First-principles data

Crystal & Symmetry & System & measured & Method & Remark & Result \\
\hline
HfZrAg & I4mm & - & - & GGA-PBEsol & - & elastic constant C13 104.7 GPa; elastic constant C33 151.8 GPa; elastic constant C44 74.15 GPa; Drude plasma energy (mean over directions) 3.837 eV; Drude plasma energy (in the basal plane) 3.634 eV; Drude plasma energy (along c) 4.213 eV \\
zinc blende beryllium sulfide & - & under biaxial strain of -1.5% in the (110) plane & - & DSH & - & computed smallest direct gap 7.254 eV \\
Mg2Hg2Se3Te & P3m1 & - & - & DFT-LDA & - & volume 28.6 Å³ per atom \\
BaSrCuO2Se & I4/mmm & +1.5% biaxial strain in the (001) plane, other dimensions held & - & HSE & - & computed band gap 0.00 eV \\
Ag4Al4S5O3 & P1 & - & - & optB88-vdW & - & hole mass (harmonic mean over directions) 1.095 m_e \\
WTiSe3Te & P3m1, No. 156 & - & - & rVV10 & - & volume 23.2 Å³ per atom \\
Hf3NbCN3 & Pmmm, No. 47 & with the lattice vectors of Hf3ZrCN3 & - & MS0 & - & density of states within about 0.2 eV of the Fermi level 0.296 states/eV per atom \\
Ga2Se2Te & R-3m & - & - & DFT-LDA & without LO-TO splitting & top optical phonon 231 cm⁻¹ \\
cubic calcium hexafluorozirconate & Fm-3m, No. 225 & - & - & HSE & - & energy of formation -4.03 eV per atom \\
LaIrSn3 & I4mm & - & - & r²SCAN & - & lowest optical phonon at the zone centre (negative if imaginary) 62.45 cm⁻¹ \\
WIr & P4/mmm, No. 123 & - & WIr (Pmma): volume 14.78 Å³/atom (diffraction) & r²SCAN & - & volume 14.9 Å³ per atom \\
V3MoSe2Te6 & P3m1, No. 156 & - & - & r2SCAN+rVV10 & - & computed band gap 0.00 eV \\
In3GaSbAs3 & Amm2, No. 38 & under biaxial strain of +1.2% in the (100) plane & - & GGA-PBEsol & - & lowest optical phonon at the zone centre (negative if imaginary) 41.21 cm⁻¹ \\
PtAu3Al8 & Pm-3m, No. 221 & - & - & rMS-RPBEl & doubtful & density of states within about 0.4 eV of the Fermi level 0.386 states/eV per atom; energy of mixing from AuAl2 and PtAl2 in the Fm-3m structure 1.427 meV/atom \\
KAgAl2S4 & I-42m, No. 121 & - & - & HSE & - & shear modulus (Hill average) 7.93 GPa; Young's modulus (Hill average) 22.65 GPa; elastic constant C11 62.06 GPa; elastic constant C12 50.68 GPa; elastic constant C13 38.63 GPa; elastic constant C33 89.60 GPa \\
InAl2N3 & P3m1, No. 156 & uniaxial [0001] strain of -3% & - & GGA-PBEsol & - & energy relative to the unstrained cell 11.86 meV/atom; uniaxial stress, positive in tension -10.20 GPa \\
Ga4GeSb2Te & I-42m & - & - & DFT-LDA & - & energy of formation -0.16 eV per atom \\
MnRuNiAl & F-43m, No. 216 & uniaxial [001] strain of +0.75% & - & PBEsol+DMFT & - & largest lasting moment of a d shell in the paramagnet 3.399 μB; largest instantaneous moment of a d shell 3.599 μB \\
Zr2TiV3O2 & Imm2 & - & - & r²SCAN & - & energy of formation -1.26 eV per atom \\
LiSnNO & R3m, No. 160 & - & - & HSE & - & computed band gap 2.24 eV \\
HgCd3S2Se2 & R3m & - & - & GGA-PBEsol & - & volume 21.1 Å³ per atom \\
strontium metaniobate & C2/m, No. 12 & - & SrNb2O6 (P21/c): volume 13.18 Å³/atom (diffraction) & SOGGA & - & volume 14.5 Å³ per atom \\
La3AlC & Pm-3m & - & - & OFR2 & - & density of states within about 0.4 eV of the Fermi level 0.780 states/eV per atom \\
Nb4Ir4Ga2BiSb & I-4, No. 82 & - & - & LDA+U & - & volume 18.7 Å³ per atom \\
hafnium ditelluride & P63mc, No. 186 & - & - & optB88-vdW & - & density of states within about 0.2 eV of the Fermi level 0.235 states/eV per atom \\
GaAlB3N5 & R3m, No. 160 & at 5 GPa & - & GGA-PBEsol & - & volume 7.7 Å³ per atom \\
RuAu3 & Cmmm, No. 65 & - & - & HSE & without LO-TO splitting & top optical phonon 170 cm⁻¹ \\
Gd3GaO & Pm-3m, No. 221 & - & - & GGA-PBEsol & not the ground state & lattice constant a 4.699 Å; density 8.924 g/cm³; mean distance to the nearest neighbour 2.544 Å; shortest distance from Gd to its first shell of neighbours 2.349 Å; longest distance from Gd to its first shell of neighbours 2.349 Å \\
In2SiO & I-42d, No. 122 & - & - & GGA-PBEsol & - & lowest optical phonon at the zone centre (negative if imaginary) 54.48 cm⁻¹ \\
beryllium oxide & P42/mnm, No. 136 & - & BeO (P63mc): thermal conductivity 370 W/(m K) (300 K), thermal conductivity 2.5 W/(cm K) (approximate); BeO (bromellite, P63mc): thermal conductivity 370 W/(m K) (in the basal plane) & r²SCAN & - & lowest optical phonon at the zone centre (negative if imaginary) 186.8 cm⁻¹; mean lattice thermal conductivity at 300 K 192.1 W/(m K); lattice thermal conductivity across the c axis at 300 K 147.6 W/(m K); lattice thermal conductivity along the c axis at 300 K 281.1 W/(m K); mean lattice thermal conductivity at 300 K with a single isotope of each element 193.9 W/(m K) \\
antiperovskite Sc3InN & - & uniaxial [110] strain of -3.6% & unstrained Sc3InN (Pm-3m): volume 17.60 Å³/atom (diffraction) & HSE & - & volume 17.2 Å³ per atom \\
Ni5Al3 & Cmmm & +3% biaxial strain in the (010) plane & - & DFT-LDA & - & volume 11.1 Å³ per atom \\